{"formula": "chalcostibite copper antimony disulfide", "experiment": "thermal conductivity 1.5 W/(m K) (300 K)", "xc": "PBEsol", "min. optical phonon freq. at Γ (imag. as negative) [cm^-1]": 30.78, "mean κ_lat (T = 300 K) [W/(m·K)]": 3.332, "κ_l,avg (300 K, no isotope scattering) [W/(m·K)]": 3.345}
{"formula": "monoclinic MgPb2As2", "sg": "C2/m", "xc": "OFR2", "calculated band gap E_g [eV]": 0.0}
{"formula": "ZrPdIn", "sg": "P63/mmc", "xc": "HSE06", "formation enthalpy [eV/atom]": -0.7}
{"formula": "Mo3Ru5", "sg": "P-6m2", "xc": "PBEsol", "formation enthalpy [eV/atom]": 0.1}
{"formula": "orthorhombic LiBF4 (lithium tetrafluoroborate)", "sg": "Cmcm", "xc": "r2SCAN", "calculated smallest direct gap [eV]": 9.826}
{"formula": "orthorhombic Mo2PtB2", "sg": "Immm", "xc": "LDA", "DOS within ~0.2 eV of E_F [states/eV per atom]": 0.434}
{"formula": "rhombohedral ordered SnS0.25Se0.25Te0.5", "sg": "R-3m", "case": "lattice fixed to that of Pb4SSeTe2", "xc": "r2SCAN", "remark": "without LO-TO splitting", "highest phonon wavenumber at q = 0 (without LO–TO splitting) [cm^-1]": 170}
{"formula": "Al3GaSnAs2Se", "sg": "Cm", "xc": "evGW0@r2SCAN", "calculated band gap E_g [eV]": 1.6}
{"formula": "orthorhombic BaAg2SiS4", "sg": "I222", "case": "lattice fixed to that of BaAg2SiSe4", "xc": "SevenNet-0 (machine-learned potential)", "remark": "without LO-TO splitting", "highest phonon wavenumber at q = 0 (without LO–TO splitting) [cm^-1]": 417}
{"formula": "BaNi3", "sg": "R-3m", "xc": "SevenNet-0 (machine-learned potential)", "min. optical phonon freq. at Γ (imag. as negative) [cm^-1]": 56.00}
{"formula": "monoclinic Fe5Ga", "sg": "C2/m", "xc": "PBEsol", "longitudinal acoustic velocity (polycrystalline average) [km/s]": 6.041, "transverse wave speed c_T in a polycrystalline solid [km/s]": 3.205, "Debye temperature (elastic) [K]": 474.6}
{"formula": "hexagonal Nb3CN2", "sg": "P-62m", "xc": "HISS", "DOS within ~0.2 eV of E_F [states/eV per atom]": 0.374}
{"formula": "monoclinic LaRh", "sg": "P2_1/m", "xc": "HSE06", "DOS within ~0.4 eV of E_F [states/eV per atom]": 0.357}
{"formula": "tetragonal LiCuGa2Se4", "sg": "I-4", "xc": "HSE06", "unit-cell parameter a [Å]": 5.732, "unit-cell parameter c [Å]": 11.04, "density [g/cm^3]": 4.813, "mean NN distance [Å]": 2.436, "average distance from Se to its 4 nearest neighbors [Å]": 2.452}
{"formula": "tetragonal Ca2ZnPtN", "sg": "P4/mmm", "xc": "mBEEF", "formation enthalpy [eV/atom]": -0.6}
{"formula": "tetragonal AgH4WNS4", "sg": "I-4", "xc": "vdW-DF2", "V/N [A^3/atom]": 19}
{"formula": "orthorhombic GaB2As3", "sg": "Imm2", "xc": "HSE06", "calculated band gap E_g [eV]": 1.1}
{"formula": "orthorhombic Ba2Zn2SiPb", "sg": "Amm2", "xc": "HISS", "V/N [A^3/atom]": 30}
{"formula": "tetragonal MgNdPtGe2", "sg": "I-4m2", "xc": "PET-OMat-S (machine-learned potential)", "formation enthalpy [eV/atom]": -0.8}
{"formula": "cubic lanthanum aluminate", "sg": "Pm-3m", "experiment": "La2Al2O6 (R-3c): formation enthalpy -3588 kJ/mol (298 K)", "xc": "RPA@r2SCAN", "formation enthalpy [eV/atom]": -3.6}
{"formula": "hexagonal W2GaC", "sg": "P6_3/mmc", "xc": "r2SCAN", "V/N [A^3/atom]": 13}
{"formula": "tetragonal ordered Ge0.5Si0.5C", "sg": "P-4m2", "case": "(001) in-plane biaxial strain of +3%, no out-of-plane cell relaxation", "xc": "MACE-MPA-0 (machine-learned potential)", "strain-induced change in total energy [meV atom⁻¹]": 24.90, "average of the two in-plane principal stresses (tension taken as positive) [GPa]": 10.87}
{"formula": "Ca2PdPtH8", "sg": "C2/m", "xc": "PBEsol", "mean high-frequency relative permittivity": 7.013, "orientationally averaged refractive index in the long-wavelength limit": 2.648}
{"formula": "B2 NiAl", "sg": "Pm-3m", "case": "-1% uniaxial strain along [110]", "xc": "optB88-vdW", "remark": "without LO-TO splitting", "highest phonon wavenumber at q = 0 (without LO–TO splitting) [cm^-1]": 292}
{"formula": "Ag3C3N3TeS2", "sg": "Cm", "xc": "LAK", "remark": "doubtful: it includes the strain energy of another functional's geometry", "formation enthalpy [eV/atom]": 0.2}
{"formula": "tetragonal Sc5Co4Cu", "sg": "P4/mmm", "xc": "PBEsol", "V/N [A^3/atom]": 15}
{"formula": "YHCl2", "sg": "P63/mmc", "case": "on the lattice of LaHCl2", "xc": "r2SCAN+D3(BJ)", "remark": "without LO-TO splitting", "highest phonon wavenumber at q = 0 (without LO–TO splitting) [cm^-1]": 910}
{"formula": "orthorhombic ordered Ga0.5Al0.5Sb0.75As0.25", "sg": "Pmm2", "xc": "HISS", "calculated smallest direct gap [eV]": 1.423}
{"formula": "monoclinic Sn2TiSe6", "sg": "C2/m", "xc": "rVV10", "min. optical phonon freq. at Γ (imag. as negative) [cm^-1]": -92.75}
{"formula": "rhombohedral Ni3Cu2", "sg": "R-3m", "case": "P = 8 GPa", "xc": "PBEsol", "remark": "without LO-TO splitting", "highest phonon wavenumber at q = 0 (without LO–TO splitting) [cm^-1]": 314}
{"formula": "Ba2ScNaO4", "sg": "P4/mmm", "xc": "LDA", "remark": "doubtful", "hole eff. mass (directional harmonic avg.) [m0]": 0.790}
{"formula": "tetragonal MgLi4P2", "sg": "P4_2/mnm", "xc": "r2SCAN+D3(BJ)", "CBM effective mass [m0]": 1.06}